DFT results

arsenic (As), 2D sheet by DFT-HSE06 → theoretical smallest valence-to-conduction band gap at the same k-point 1.512 eV
HfV4Si3 (space group I4/mcm) by rev-vdW-DF2 → formation energy -0.40 eV/atom
Ru-Cu-Ti compound RuCuTi<sub>2</sub> (space group P4/mmm) by DFT-PBEsol → volume per atom 14.0 A^3/atom
nickel indium antimonide (Ni<sub>2</sub>InSb) (space group Pmn2<sub>1</sub>), uniaxial [001] strain of -3% by CHGNet 0.3.0 (machine-learned potential) → strain energy 1.173 meV per atom, uniaxial tensile stress (negative in compression) -0.640 GPa
InGaPSb (space group Pmm2) by DFT (LDA) → formation energy -0.15 eV/atom
Mo<sub>2</sub>SSe<sub>2</sub>Te (space group P3m1), (0001) plane strained biaxially by +1.5% by DFT (LDA) (remark: doubtful: the gap is so narrow that the bands may be inverted) → harmonic mean of the directional hole effective masses 0.857 mₑ
LaYH<sub>6</sub>O<sub>6</sub> (space group P-6), (0001) plane strained biaxially by +2.4% by HSE06@PBE → theoretical band gap 5.46 eV
yttrium oxide iodide (YOI) (space group P4/nmm), lattice parameters set to LaOI values by DFT (LDA) → theoretical smallest valence-to-conduction band gap at the same k-point 3.122 eV
tin(IV) sulfide (SnS<sub>2</sub>), 2D sheet by DFT-HSE06 → theoretical band gap 1.57 eV
Fe-Co-Pt-Ni compound FeCoPtNi (space group Pmmm) by DFT (LDA) → magnetic moment per atom 1.35 μ_B/atom [experimental value: FeCoPtNi (alloy, Fm-3m): saturation moment per atom = 1.452 μB (50 K, isothermal magnetization)]
cubic rhenium(VI) oxide, (110) plane strained biaxially by +1.5% by WC (remark: without LO-TO splitting) → maximum zone-center phonon frequency (no LO-TO splitting) 733 1/cm
B5P3As2 (space group R3m) by DFT-PBEsol → harmonic mean of the directional hole effective masses 0.261 mₑ
molybdenum tungsten sulfide (MoW<sub>3</sub>S<sub>8</sub>) (space group R3m), (0001) plane strained biaxially by -1.5% by PBE+D3(BJ) → a-axis length 6.218 Å, cell parameter along the c axis 18.20 Å, ρ<sub>calc</sub> 7.387 g/cm3, mean NN distance 2.395 Å, minimum distance from S to its nearest neighbors 2.394 Å, d<sub>max</sub> from S to its first coordination shell 2.400 Å
hafnium zirconium silicide (HfZr<sub>3</sub>Si<sub>4</sub>) (space group Pm) by DFT-PBEsol → minimum distance from Zr to its nearest neighbors 2.705 Å, d<sub>max</sub> from Zr to its first coordination shell 2.900 Å
RuSi2 (space group Fm-3m) by DFT-PBE → ρ<sub>calc</sub> 5.704 g/cm3, mean NN distance 2.459 Å, a-axis length 5.678 Å, average distance from the Ru site to its 8 nearest neighbors 2.459 Å
scandium indium aluminum nitride (Sc<sub>2</sub>InAl<sub>2</sub>N<sub>5</sub>) (space group C2/m) by DFT-PBEsol → volume per atom 10.4 A^3/atom
V<sub>2</sub>STe<sub>2</sub> (space group P-6m2), [1-100]–[11-20] shear strain: +1.8% by DFT-PBEsol (remark: doubtful: the average over energy may be far from the value at the Fermi level itself, and can even change the other way) → DOS within ~0.2 eV of E<sub>F</sub> 0.480 states/eV per atom
Pb4GeSeTe4 (space group R3m) by MACE-MPA-0 (machine-learned potential) → volume per atom 32.9 A^3/atom
cubic boron antimonide by WC → theoretical band gap 0.67 eV
hafnium zirconium niobium oxide (Hf<sub>2</sub>ZrNbO<sub>8</sub>) (space group P-42m) by SevenNet-0 (machine-learned potential) → K<sub>0</sub> 168 GPa
scandium gallium oxide (Sc<sub>3</sub>GaO<sub>6</sub>) (space group R3), under 10 GPa by PBE0 → theoretical band gap 6.86 eV
lithium lead tantalum oxide (Li<sub>2</sub>PbTa<sub>2</sub>O<sub>7</sub>) (space group I4/mmm) by DFT-PBEsol → volume per atom 11.9 A^3/atom
lithium cobalt fluoride (LiCoF<sub>4</sub>) (space group P2<sub>1</sub>/c), uniaxial [010] strain of -1% by DFT-PBE → d<sub>max</sub> from F to its first coordination shell 2.036 Å, average lateral strain 0.337 %
monoclinic CrTaTe4 (space group P2/m) by rev-vdW-DF2 → a-axis length 6.424 Å, lattice parameter b 3.731 Å, cell parameter along the c axis 6.656 Å, ρ<sub>calc</sub> 7.738 g/cm3, mean NN distance 2.726 Å, angle between the a and c axes of the conventional cell 90.11 degrees